Calculated properties

AgNi [I4_1/amd]
functional: EAM (force field)
C44: 49.87 GPa
Hill-averaged Poisson ratio: 0.403

Pt [Fm-3m]
functional: DFT (PBE)
C44: 65.22 GPa
Hill-averaged Poisson ratio: 0.396
vL (polycrystal): 3.950 km s⁻¹
aggregate shear-wave velocity VS: 1.637 km s⁻¹
Debye temperature ΘD from the average sound velocity: 220.6 K
observed: C44 = 76 GPa (fcc), Poisson's ratio = 0.38 (fcc), longitudinal speed of sound = 4.08 km/s (polycrystal), transverse speed of sound = 1730 m/s, or 1.73 km/s (293 K), Debye temperature = 229 K

half-Heusler BiCoZr
functional: DFT (PBEsol)
C44: 56.12 GPa
Hill-averaged Poisson ratio: 0.279
vL (polycrystal): 4.687 km s⁻¹
aggregate shear-wave velocity VS: 2.595 km s⁻¹
Debye temperature ΘD from the average sound velocity: 321.0 K
observed: Poisson's ratio = 0.278 (polycrystal, 295 K, ultrasonic speeds of sound), longitudinal speed of sound = 4.613 km/s (polycrystal, 295 K, ultrasonic speeds of sound), transverse speed of sound = 2.558 km/s (polycrystal, 295 K, ultrasonic speeds of sound), Debye temperature = 314 K (polycrystal, 295 K, from elastic constants, ultrasonic speeds of sound)

Al2TaRu [I4/mmm]
functional: PET-OMAD-S (machine-learned potential)
C44: 77.44 GPa
Hill-averaged Poisson ratio: 0.352
vL (polycrystal): 5.193 km s⁻¹
aggregate shear-wave velocity VS: 2.480 km s⁻¹
Debye temperature ΘD from the average sound velocity: 336.2 K